Computed values

compound	space group	system	functional	remark	result	observed
orthorhombic ordered Ba₀.₅Sr₀.₅O	Imma	C2/m order	SevenNet-0 (machine-learned potential)	-	energy relative to the R-3m order 15.06 meV/atom	-
CoF2	P42/mnm	-	PBEsol+U	-	largest spin moment on one atom 2.817 μB	ordered moment 2.57 μB (rutile, powder, for Co, neutron diffraction)
Mo2Se3Te	P3m1	+2.4% uniaxial strain along [11-20]	r2SCAN	-	computed band gap 0.65 eV	Mo2Se3Te (alloy, P63/mmc): optical gap 1.42 eV (1 layer, photoluminescence peak)
hexagonal AlBNP	P6̄m2	-1.6% biaxial strain in the (0001) plane	r2SCAN	-	computed band gap 0.85 eV	-
RbAgO	I4/mmm	-	PBEsol	-	mean electron mass 0.49 electron masses	-
tetragonal indium monotelluride	-	-0.75% uniaxial strain along [110]	PET-OMAD-S (machine-learned potential)	without LO-TO splitting	top optical phonon 182 cm⁻¹	-
Sc3In2N5	I4/mmm	-	r2SCAN	-	elastic constant C13 129.1 GPa; elastic constant C33 329.2 GPa; elastic constant C44 146.7 GPa; Poisson's ratio (Hill average) 0.229; longitudinal speed of sound in a polycrystal 7.896 km/s; transverse speed of sound in a polycrystal 4.681 km/s	-
BaCu2As2	C2/m	-	PET-OMat-S (machine-learned potential)	-	energy of formation -0.51 eV per atom	-
orthorhombic VNb₄TiN₆	Pmm2	at 8 GPa	r2SCAN	-	lattice constant a 3.027 Å; lattice constant b 4.314 Å; lattice constant c 9.191 Å; density 7.673 g/cm³; mean distance to the nearest neighbour 2.124 Å; shortest distance from V to its first shell of neighbours 2.068 Å	-
CoCd2TeO6	Fm-3m	-	revTPSS	doubtful: it includes the strain energy of another functional's geometry	energy of formation -0.78 eV per atom	-
hexagonal InV₂C	P6₃/mmc	-	WC	-	density of states within about 0.2 eV of the Fermi level 0.643 states/eV per atom	-
B2 InPd	-	at 3 GPa	PET-OMAD-S (machine-learned potential)	-	volume 16.7 Å³ per atom	-
orthorhombic NiPtFeMn	Pmmm	-	PET-OMat-S (machine-learned potential)	not the ground state	energy of formation -0.17 eV per atom	-
RuFe5Pt2	Cmmm	-	PBEsol	-	density of states within about 0.2 eV of the Fermi level 1.394 states/eV per atom; spin polarisation near the Fermi level -1.21 %; largest spin moment on one atom 2.651 μB	-
CsPbCl2Br	P4/mmm	-	PBEsol+D3(BJ)	-	hole mass (harmonic mean over directions) 0.143 m_e	-
cubic BTO	Pm3̄m	+2% biaxial strain in the (111) plane	MACE-MPA-0+D3(BJ) (machine-learned potential)	-	volume 13.2 Å³ per atom	unstrained BaTiO3 (Pm-3m): volume 12.86 Å³/atom (diffraction)
TiZrS4	R-3m	at 10 GPa	r2SCAN	-	density of states within about 0.4 eV of the Fermi level 0.325 states/eV per atom	-
trigonal ordered HgS₀.₆₂₅Se₀.₃₇₅	P3m1	+1.6% uniaxial strain along [0001], other dimensions held	PBEsol	-	energy relative to the unstrained cell 1.817 meV/atom; uniaxial stress, positive in tension 1.408 GPa	-
cubic barium tin oxide	-	started as Pmmm	PBEsol	-	bulk modulus 150 GPa	bulk modulus 145.8 GPa (polycrystal, 95% dense, ultrasonic pulse-echo)
V2WCN2	Pm	on the lattice of Ta2WCN2	WC	-	density of states within about 0.2 eV of the Fermi level 0.376 states/eV per atom	-
CaMgGe	F-43m	-	HSE06@PBE	-	computed band gap 1.14 eV	-
hexagonal V₁₂AsP₆	P6̄	-	PBE	-	volume 13.0 Å³ per atom	-
TaTiCrC	P-3m1	-	PET-OMat-S (machine-learned potential)	-	elastic constant C44 38.65 GPa; Poisson's ratio (Hill average) 0.370; longitudinal speed of sound in a polycrystal 5.530 km/s; transverse speed of sound in a polycrystal 2.513 km/s; elastic Debye temperature 354.2 K	-
tetragonal lutetium oxyiodide	P4/nmm	+2% biaxial strain in the (001) plane	PBE+D3(BJ)	-	static permittivity 18.3	-